DFT results

When LiBaBi in P4/nmm is calculated with HISS, the calculated band gap E_g is 0.8 eV.

We ran GLLB-SC on Sn4GeS4Se6 in Cm and found that its calculated band gap E_g is 1.0 eV.

When the (100) surface of Ta3V2C5 (tantalum vanadium carbide) in C2/m (17.7 Å film) is calculated with HSE06, the calculated band gap E_g is 0.0 eV.

When lithium aluminum diselenide (LiAlSe2) in Pna21 is calculated with PBEsol, the calculated band gap E_g is 3.1 eV. As measured, it has a band gap of 3.6 eV (powder, optical band gap).

When the (100) surface of PtTe5 (platinum telluride) in P2/m (20.4 Å film) is calculated with HSE06, the calculated band gap E_g is 0.0 eV.

We ran HSE06 on MgCuAgTiS4 in I-4 and found that its calculated band gap E_g is 2.2 eV.

We ran HSE06 on WTi2S6 in P-31m and found that its calculated band gap E_g is 0.0 eV.

We ran PBEsol+D3(BJ) on CuAgCdSiTe4 in C2 and found that its calculated band gap E_g is 0.2 eV.

When AgAuN2O6 in P2 is calculated with HSE06, the calculated band gap E_g is 3.1 eV.

When an ultrathin sheet of TaWO4 (tantalum tungsten oxide) in Cm (2 layers) is calculated with HISS, the calculated band gap E_g is 0.0 eV.

When the V-Ir-Cu-Ga compound VIrCuGa in F-43m is calculated with optB88-vdW, the calculated band gap E_g is 0.0 eV.

When PbFCl-type NdSF is calculated with HSE06, the calculated band gap E_g is 2.1 eV. In the lab, it shows an optical gap of 2.6 eV (tetragonal, PbFCl type, diffuse reflectance).

When Cs3KAu2P2 (cesium potassium gold phosphide) in Pm is calculated with LAK, the calculated band gap E_g is 1.1 eV.

We ran r2SCAN on the (10-10) surface of Sc-Zr-Zn compound ScZr2Zn6 in P6/mmm (6.4 Å film) and found that its calculated band gap E_g is 0.0 eV.

When the (110) surface of HfZr2TiN4 (hafnium zirconium titanium nitride) in P4mm (11.2 Å film) is calculated with HSE06, the calculated band gap E_g is 0.0 eV.

When the (110) surface of Fe-Co-Pt compound Fe3CoPt4 in P4/mmm (9.5 Å film) is calculated with r2SCAN, the calculated band gap E_g is 0.0 eV.

When the (100) surface of Mg-In compound Mg5In in Amm2 (9.7 Å film) is calculated with HSE06, the calculated band gap E_g is 0.0 eV.

When CoPtF6 in R-3 is calculated with HSE06, the calculated band gap E_g is 3.2 eV.

We ran r2SCAN+D3(BJ)-ATM on the (11-20) surface of Y2LuScO6 in P-6m2 (5.4 Å film) and found that its calculated band gap E_g is 3.0 eV.

We ran PBEsol on the Zr-Au-Ag compound Zr6AuAg in I4/mmm and found that its calculated band gap E_g is 0.0 eV.

We ran MS0 on PdAu2Al6 in Immm and found that its calculated band gap E_g is 0.0 eV.

When Pd2Ni2Zn3 in R-3m is calculated with HSEsol, the calculated band gap E_g is 0.0 eV.

We ran HSE06 on the (110) surface of Nb-Mo-Cr compound NbMo4Cr in P4/mmm (8.8 Å film) and found that its calculated band gap E_g is 0.0 eV.

We ran PBEsol on the (001) surface of Ti4MoC4 (titanium molybdenum carbide) in I4/m (4.3 Å film) and found that its calculated band gap E_g is 0.0 eV.

We ran HSEsol on a PbSbO2I(010) slab in P21/m (10.6 Å film) and found that its calculated band gap E_g is 3.1 eV. Experiment gives bulk PbSbO2I (alloy, I4/mmm) a band gap of 2.48 eV (UV/Vis diffuse reflectance).

We ran sX-LDA on a (101) slab of BaCaAsF (about 8 Å thick (on the ordered crystal's own axes), with Zn for the outermost Ca) and found that its calculated band gap E_g is 1.3 eV.

We ran HSE12 on Ag2ZnSi2 (silver zinc silicide) in C2/m and found that its calculated band gap E_g is 0.0 eV.

When the (010) surface of CdZn2O3 (cadmium zinc oxide) in Cc (5.0 Å film) is calculated with PBEsol, the calculated band gap E_g is 1.0 eV.

We ran HSE06+D3(BJ) on CuSn3O4 (copper tin oxide) in I4mm (remark: doubtful) and found that its calculated band gap E_g is 1.1 eV.

We ran HISS on the (100) surface of Au-Ag compound Au3Ag8 in C2/m (8.7 Å film) and found that its calculated band gap E_g is 0.0 eV.

We ran HSE06 on the (110) surface of Nb-Rh-Zn compound Nb2Rh3Zn in P4/mmm (6.1 Å film) and found that its calculated band gap E_g is 0.0 eV.

We ran HSE12 on the (110) surface of MgTiAu4 in P4/mmm (9.6 Å film) and found that its calculated band gap E_g is 0.0 eV.